Computed values

As measured, bulk GeO2 (hexagonal, quartz type, P3121) has a band gap of 6.6 eV. With DFT (PBE), we obtain for the (0001) surface of alpha-quartz GeO2 (space group P3221) (9.5 Å film) a calculated bandgap of 3.64 eV.
With DFT (PBEsol), we obtain for the (010) surface of Ta2O5 (space group Cmmm) (13.0 Å film) an average distance from each atom to its closest neighbor of 1.929 angstrom, a slab thickness d between the centres of the outermost atoms of 11.01 angstrom and a shortest interatomic distance of 1.880 angstrom.
Calculations on a sheet of Al₂SeS (space group P3m1, No. 156) (2-layer-thick film) with PBE+D3(BJ) yield an electron affinity (EA) of 4.05 eV.
With DFT (PBE), we obtain for CdSn₂Te₃ (space group P-3m1, No. 164) (remark: doubtful) a D(E) averaged from about 0.2 eV below to about 0.2 eV above E_F of 0.087 states/eV per atom.
With DFT-LDA, we obtain for the (111) surface of NiSi2 (space group Fm-3m) (12.6 Å film) (remark: doubtful: it includes the strain energy of another functional's geometry) a surface energy σ of 1.28 J/m2.
Calculations on the point defect As_P⁰ in InAlPAs (space group Cc, No. 9) (calculated in a cell of 32 atoms) with HSE06@PBE yield a calculated maximum gap around the Fermi energy of 2.053 eV and a calculated energy separation between the highest filled and lowest empty states of 2.053 eV.
With DFT-LDA, we obtain for the point defect Va_N⁰ (next to 1 B) in AlBN₂ (space group P3m1, No. 156) (36-atom supercell at -1% equibiaxial strain parallel to (0001), pure elements as reservoirs) (remark: doubtful: it includes the strain energy of another functional's geometry) an E_f of 4.97 eV.
With r2SCAN meta-GGA, we obtain for a (110) slab of FePt₂Hg (space group P4/mmm, No. 123) (4.1 Å slab) a net spin moment of 1.03 μ_B/atom.
With DFT (PBE), we obtain for ScTi₃N₄ (space group R-3m, No. 166) an elastic constant C33 of 484.6 GPa and an elastic constant C44 of 191.4 GPa.
Calculations on Pb substituting for Bi in Hg3Bi2S2Cl8 (space group C2/m) (16.7% Pb) with r2SCAN+D3(BJ) yield a cell spin magnetic moment of 1 Bohr magnetons and a largest single-site spin moment (m_max) of 0.161 Bohr magnetons.
Calculations on ZrTiS₂Se₂ (space group P-3m1, No. 164) with PBE+D3(BJ) yield a D(E) averaged from about 0.4 eV below to about 0.4 eV above E_F of 0.196 states/eV per atom.
Calculations on the point defect Va_Ti⁰ in Zr₃TiN₄ (space group P4/mmm, No. 123) (+0.75% biaxial strain in the (001) plane, 32-atom supercell) with r2SCAN+SOC yield a D(E) averaged from about 0.4 eV below to about 0.4 eV above E_F of 0.325 states/eV per atom.
Calculations on Al₄PAs₂Sb (space group P-42m, No. 111) with r2SCAN meta-GGA yield a lattice constant a of 5.754 angstrom and a lattice parameter c of 5.748 angstrom.
Calculations on a (110) slab of inverse Heusler Mn₂CoSi (6.0 Å slab) with SevenNet-l3i5 (machine-learned potential) yield a surface energy σ of 2.00 J/m2.
Calculations on a (110) slab of Pb₅S₄Se (space group I4/mmm, No. 139) (11.8 Å slab) with DFT-LDA yield an ionization energy of 4.55 eV.
Calculations on the (110) surface of TaRu2Al (space group P4/mmm) (6.6 Å film) with DFT (PBEsol) yield a D(E) averaged from about 0.2 eV below to about 0.2 eV above E_F of 0.771 states/eV per atom.
With MS2, we obtain for Sr₂Hf₂Pb₂As (space group Cc, No. 9) (remark: doubtful: it includes the strain energy of another functional's geometry) a formation energy per atom of -0.43 eV per atom.
With DFT (PBEsol), we obtain for HfTiSi4 (space group F222) a formation energy per atom of -0.62 eV per atom.
Experimentally, NaNbO3 (Pbcm) has a volume of 11.88 Å³/atom (diffraction). With MACE-MPA-0 (machine-learned potential), we obtain for NaNbO₃ (sodium metaniobate) (space group R3m, No. 160) a V/N of 13.1 A^3/atom.
With DFT (PBEsol), we obtain for TaNbW2Te8 (space group Pm) a V/N of 25.0 A^3/atom.
Calculations on a (001) slab of W₂MoSi₆ (space group Immm, No. 71) (19.4 Å slab) with DFT-LDA yield a calculated bandgap of 0.00 eV.
Calculations on Bi substituting for Mo (next to 2 Se and 4 Te) in MoSeTe (space group Pmma) (1 in 8) with r2SCAN+rVV10 (remark: doubtful: the moment doesn't fit the electron count, so bands are partly filled on this k-mesh) yield a cell spin magnetic moment of 0.555 Bohr magnetons and a largest single-site spin moment (m_max) of 0.076 Bohr magnetons.
Calculations on Nb substituting for Sc in ScHf5 (space group P-62m) (1 in 6) with DFT (PBEsol) yield a D(E) averaged from about 0.4 eV below to about 0.4 eV above E_F of 0.872 states/eV per atom.
Calculations on the point defect Gaᵢ⁰ in InGaAl₂O₆ (space group R3, No. 146) (40-atom simulation cell, with respect to the elemental phases) with PET-OMat-S (machine-learned potential) yield an E_f of 6.50 eV.